Simulation summary

* h-BN [P63/mmc], +3.6% uniaxial strain along [1-100]: evGW0@r²SCAN calculated lowest direct band-gap energy E_dir 6.412 eV; vs expt.: BN (hexagonal layered, P63/mmc): smallest direct gap = 6.36 eV (film, 300 K, photocurrent excitation spectroscopy)
* Cd3Be2Te5 [I-4m2]: r2SCAN calculated lowest direct band-gap energy E_dir 1.821 eV
* Ruddlesden–Popper Ta2SrK2O7: HSE06 calculated lowest direct band-gap energy E_dir 4.034 eV
* Cd2Be2STe3 [Pmm2]: HSE06 calculated lowest direct band-gap energy E_dir 1.911 eV
* CaO2 [Cmcm]: r2SCAN calculated lowest direct band-gap energy E_dir 3.398 eV
* CaB2SnO6 [R-3c]: HSE06 calculated lowest direct band-gap energy E_dir 6.251 eV
* PbCsCO3F [P-6m2], biaxial ε_∥ = +1.5%, (0001) plane: PBEsol0 calculated lowest direct band-gap energy E_dir 5.801 eV, E_strain 1.952 meV per atom, mean in-plane stress σ_∥ (positive = tensile) 1.419 GPa
* stannite SnZnAg2S4, biaxial ε_∥ = +1%, (001) plane: PBEsol (remark: doubtful: the gap is so narrow that the bands may be crossed or inverted) calculated lowest direct band-gap energy E_dir 0.096 eV